Simulation summary

Calculations on Li2CrF5 (C2/m) with r2SCAN+U (remark: the magnetic order is undecided) yield a largest site-resolved magnetic moment of 2.39 Bohr magnetons, a volume magnetization μ0M of 0.40 T and an energy change from FM to the most stable non-FM ordering of 0.0 meV per magnetic atom.
With r2SCAN, we obtain for Gd2H4S (R-3m) a largest site-resolved magnetic moment of 6.83 Bohr magnetons, a volume magnetization μ0M of 0.00 T and an energy change from FM to the most stable non-FM ordering of -6 meV per magnetic atom.
Calculations on CrTiN2 (R-3m) with r2SCAN yield a largest site-resolved magnetic moment of 2.23 Bohr magnetons, a volume magnetization μ0M of 0.65 T, a spin polarization ratio at the Fermi energy (absolute value) of 81 % and an energy change from FM to the most stable non-FM ordering of 132 meV per magnetic atom.
With r2SCAN+U+rVV10, we obtain for Cs2CrVBr6 (I4/mmm) a largest site-resolved magnetic moment of 3.58 Bohr magnetons, a volume magnetization μ0M of 0.00 T and an energy change from FM to the most stable non-FM ordering of -20.2 meV per magnetic atom.
With r2SCAN+rVV10, we obtain for TiNbCu (I4mm) a largest site-resolved magnetic moment of 0.50 Bohr magnetons, a volume magnetization μ0M of 0.14 T, a spin polarization ratio at the Fermi energy (absolute value) of 17 % and an energy change from FM to the most stable non-FM ordering of 2 meV per magnetic atom.
Calculations on LiFeSb (F-43m) with r2SCAN yield a largest site-resolved magnetic moment of 3.00 Bohr magnetons, a volume magnetization μ0M of 0.00 T, a spin polarization ratio at the Fermi energy (absolute value) of 0.0 % and an energy change from FM to the most stable non-FM ordering of -169.3 meV per magnetic atom.
Calculations on Mg2V3CN4 (R-3m) with r2SCAN (remark: the magnetic order is undecided) yield a largest site-resolved magnetic moment of 0.84 Bohr magnetons, a volume magnetization μ0M of 0.14 T, a spin polarization ratio at the Fermi energy (absolute value) of 41 % and an energy change from FM to the most stable non-FM ordering of 1 meV per magnetic atom.
Calculations on Ti2PoS3 (P-6m2) with rev-vdW-DF2 (remark: the magnetic order is undecided) yield a largest site-resolved magnetic moment of 0.38 Bohr magnetons, a volume magnetization μ0M of 0.10 T, a spin polarization ratio at the Fermi energy (absolute value) of 38 % and an energy change from FM to the most stable non-FM ordering of 1 meV per magnetic atom.
With r2SCAN, we obtain for LiCrSe2 (R-3m) a largest site-resolved magnetic moment of 2.96 Bohr magnetons, a volume magnetization μ0M of 0.00 T and an energy change from FM to the most stable non-FM ordering of -1 meV per magnetic atom.
Calculations on shandite Rh3Sn2S2 with r2SCAN+rVV10 (remark: the magnetic order is undecided) yield a largest site-resolved magnetic moment of 0.14 Bohr magnetons, a volume magnetization μ0M of 0.05 T, a spin polarization ratio at the Fermi energy (absolute value) of 5 % and an energy change from FM to the most stable non-FM ordering of 3 meV per magnetic atom.
Calculations on La5Sn3C (P63/mcm) with r2SCAN+rVV10 yield a largest site-resolved magnetic moment of 0.08 Bohr magnetons, a volume magnetization μ0M of 0.04 T and a spin polarization ratio at the Fermi energy (absolute value) of 45 %.
Calculations on MnPt4 (I4/m) with r2SCAN yield a largest site-resolved magnetic moment of 4.07 Bohr magnetons, a volume magnetization μ0M of 0.00 T, a spin polarization ratio at the Fermi energy (absolute value) of 0.0 % and an energy change from FM to the most stable non-FM ordering of -74 meV per magnetic atom.
Calculations on AcRhBi (F-43m) with r2SCAN+rVV10 yield a largest site-resolved magnetic moment of 0.38 Bohr magnetons, a volume magnetization μ0M of 0.11 T, a spin polarization ratio at the Fermi energy (absolute value) of 66 % and an energy change from FM to the most stable non-FM ordering of 16.1 meV per magnetic atom.
Calculations on NiCoF6 (P-1) with r2SCAN+U yield a largest site-resolved magnetic moment of 3.05 Bohr magnetons, a volume magnetization μ0M of 0.00 T and an energy change from FM to the most stable non-FM ordering of -50.7 meV per magnetic atom.
With r2SCAN, we obtain for ThPa3Co4Sn4 (R3m) (remark: the magnetic order is undecided) a largest site-resolved magnetic moment of 0.85 Bohr magnetons, a volume magnetization μ0M of 0.03 T, a spin polarization ratio at the Fermi energy (absolute value) of 33 % and an energy change from FM to the most stable non-FM ordering of 0.0 meV per magnetic atom.
Calculations on La5DyAl2 (Pmmn) with r2SCAN (remark: 4f moments left out; the magnetic order is undecided) yield a largest site-resolved magnetic moment of 0.09 Bohr magnetons, a volume magnetization μ0M of 0.03 T, a spin polarization ratio at the Fermi energy (absolute value) of 2 % and an energy change from FM to the most stable non-FM ordering of 1 meV per magnetic atom.
Calculations on TlFeO2 (I-42d) with r2SCAN yield a largest site-resolved magnetic moment of 3.49 Bohr magnetons, a volume magnetization μ0M of 0.00 T and an energy change from FM to the most stable non-FM ordering of -464 meV per magnetic atom.
With r2SCAN+U, we obtain for Li3MoF6 (R3) (remark: the magnetic order is undecided) a largest site-resolved magnetic moment of 1.75 Bohr magnetons, a volume magnetization μ0M of 0.33 T and an energy change from FM to the most stable non-FM ordering of 0.0 meV per magnetic atom.
With r2SCAN+rVV10, we obtain for GaCr3O4(OH)4 (R3m) a largest site-resolved magnetic moment of 2.40 Bohr magnetons, a volume magnetization μ0M of 0.00 T and an energy change from FM to the most stable non-FM ordering of -8 meV per magnetic atom.
With r2SCAN+U, we obtain for Pb2CoTaO6 (C2/m) a largest site-resolved magnetic moment of 3.00 Bohr magnetons, a volume magnetization μ0M of 0.00 T and an energy change from FM to the most stable non-FM ordering of -28 meV per magnetic atom.
With r2SCAN+D4, we obtain for Ti3Te2 (I4/mmm) a largest site-resolved magnetic moment of 0.95 Bohr magnetons, a volume magnetization μ0M of 0.00 T, a spin polarization ratio at the Fermi energy (absolute value) of 0.0 % and an energy change from FM to the most stable non-FM ordering of -48 meV per magnetic atom.
Calculations on PbMn2O6 (P-31m) with r2SCAN+rVV10 yield a largest site-resolved magnetic moment of 2.40 Bohr magnetons, a volume magnetization μ0M of 0.00 T and an energy change from FM to the most stable non-FM ordering of -14.5 meV per magnetic atom.
Calculations on MnRuAl2 (P4/mmm) with r2SCAN yield a largest site-resolved magnetic moment of 3.42 Bohr magnetons, a volume magnetization μ0M of 0.00 T, a spin polarization ratio at the Fermi energy (absolute value) of 0.0 % and an energy change from FM to the most stable non-FM ordering of -110 meV per magnetic atom.
With r2SCAN, we obtain for MgNi2O4 (P2/m) a largest site-resolved magnetic moment of 1.65 Bohr magnetons, a volume magnetization μ0M of 0.00 T and an energy change from FM to the most stable non-FM ordering of -9 meV per magnetic atom.
Experimentally, Fe2O3 (R-3c) has an ordered moment of 5 μB (α, corundum, for Fe, approximate, neutron diffraction) and a saturation magnetisation of 0.00314 T (α (hematite, corundum type), weak moment of canted antiferromagnet). With r2SCAN, we obtain for alpha-iron sesquioxide (R-3c) a largest site-resolved magnetic moment of 3.70 Bohr magnetons, a volume magnetization μ0M of 0.00 T and an energy change from FM to the most stable non-FM ordering of -398 meV per magnetic atom.
Calculations on HfTaRu2 (Fm-3m) with r2SCAN (remark: the magnetic order is undecided) yield a largest site-resolved magnetic moment of 0.20 Bohr magnetons, a volume magnetization μ0M of 0.06 T, a spin polarization ratio at the Fermi energy (absolute value) of 41 % and an energy change from FM to the most stable non-FM ordering of 0.3 meV per magnetic atom.
With r2SCAN, we obtain for Sc3MoC4 (Immm) a largest site-resolved magnetic moment of 0.33 Bohr magnetons, a volume magnetization μ0M of 0.00 T, a spin polarization ratio at the Fermi energy (absolute value) of 0.0 % and an energy change from FM to the most stable non-FM ordering of -9 meV per magnetic atom.
Calculations on LiMoF4 (Cmmm) with r2SCAN+U (remark: the magnetic order is undecided) yield a largest site-resolved magnetic moment of 1.71 Bohr magnetons, a volume magnetization μ0M of 0.49 T and an energy change from FM to the most stable non-FM ordering of 0.0 meV per magnetic atom.
Calculations on CaY2Ge (R-3m) with r2SCAN yield a largest site-resolved magnetic moment of 0.10 Bohr magnetons, a volume magnetization μ0M of 0.05 T, a spin polarization ratio at the Fermi energy (absolute value) of 25 % and an energy change from FM to the most stable non-FM ordering of 26 meV per magnetic atom.
As measured, Ni2MnIn (Fm-3m) has an ordered moment of 3.7 μB (for Mn, 15 K, XMCD) and a saturation moment per atom of 1.1 μB. Calculations on Heusler Ni2MnIn with PBE yield a largest site-resolved magnetic moment of 3.54 Bohr magnetons, a volume magnetization μ0M of 0.89 T, a spin polarization ratio at the Fermi energy (absolute value) of 33 % and an energy change from FM to the most stable non-FM ordering of 52 meV per magnetic atom.
Calculations on Ti4AgC2I (P-6m2) with r2SCAN+rVV10 yield a largest site-resolved magnetic moment of 0.24 Bohr magnetons, a volume magnetization μ0M of 0.13 T, a spin polarization ratio at the Fermi energy (absolute value) of 5 % and an energy change from FM to the most stable non-FM ordering of 4.4 meV per magnetic atom.
With r2SCAN, we obtain for lithium nitridoferrate(III) (Ibam) a largest site-resolved magnetic moment of 2.97 Bohr magnetons, a volume magnetization μ0M of 0.00 T and an energy change from FM to the most stable non-FM ordering of -747 meV per magnetic atom.